Simulation summary

Formula	Space group	Theory	Formation energy [eV per atom]	lab value
Pb2TiGeO6	P4mm, no. 99	DFT-HSE06	-1.9	-
K2Mo3ReO12	R-3m, no. 166	DFT-r2SCAN	-2.1	-
TiAuAl	P63/mmc, no. 194	DFT-r2SCAN	-0.6	-
ScZrN2	P4/mmm, no. 123	DFT-PBEsol	-2.0	-
CaGdCoNi3	R3m, no. 160	DFT-r2SCAN	-0.2	-
BiGeTe3	R-3	r2SCAN+rVV10	-0.2	-
CsBaAsSe4	Pnma, no. 62	r2SCAN+rVV10	-1.2	-
Sr2SiO4 (strontium orthosilicate)	Pnma, no. 62	DFT-r2SCAN	-3.2	formation enthalpy = -2270.5 kJ/mol (298 K)
RuAl3	P42/mnm, no. 136	DFT-r2SCAN	-0.5	-
Na4SrSb2	R-3m	HSE06+D3	-0.7	-
CsLaS2	R-3m, no. 166	r2SCAN+rVV10	-2.2	-
Na2WOF6	Cm, no. 8	r2SCAN+U+rVV10	-2.9	-
RuPdAl2	P4/mmm	DFT-r2SCAN	-0.9	-
Cs4Hf3O7(O2)	P-1	DFT-r2SCAN	-2.7	-
Co2SiO4	Fd-3m	DFT-r2SCAN	-1.9	Co2SiO4 (Pnma): formation enthalpy = -336.2 kcal/mol (298 K)
Na3InAs2	Ibam, no. 72	r2SCAN+rVV10	-0.5	-
Ti6Al2O	P-3m1, no. 164	DFT-r2SCAN	-0.9	-
Sr4V3O10	I4/mmm	DFT-r2SCAN	-3.0	-
Al4GeSe3S	P1, no. 1	r2SCAN+rVV10	-0.8	-
Bi2TiO5	Cmc21, no. 36	DFT-r2SCAN	-2.1	-
NaScSi	P4/nmm, no. 129	DFT-r2SCAN	-0.3	-
KBa3Ta4O12	Im-3m, no. 229	DFT-r2SCAN	-3.1	-
2H-TaS2	P63/mmc	optB86b-vdW	-1.1	formation enthalpy = -354 kJ/mol, or -1.223 eV/atom (powder, Kubaschewski's thermochemical tables)
(SF3)(BF4) (trifluorosulfonium tetrafluoroborate)	I23, no. 197	r2SCAN+rVV10	-2.4	(SF3)(BF4) (phase not stated): formation enthalpy = -2025 kJ/mol, or -2.332 eV/atom (298 K)
Hg2SiSe4	I-4, no. 82	r2SCAN+rVV10	-0.4	-
MgZr3CN3	Pm-3m, no. 221	DFT-r2SCAN	-1.6	-
Re7Os2Pt	Amm2, no. 38	DFT-r2SCAN	-0.1	-
NaCa3Mn4Sn4	P4mm	DFT-r2SCAN	-0.4	-
Ga5Al3O12	Cm	DFT-HSE06	-2.4	-
ZrOS	P213	r2SCAN+rVV10	-2.8	-
Cs2Nd2(SeO3)(TeO3)I4	P1, no. 1	DFT-HSE06	-1.8	-
CsKMg2H2F4	Pmmm, no. 47	r2SCAN+rVV10	-2.5	-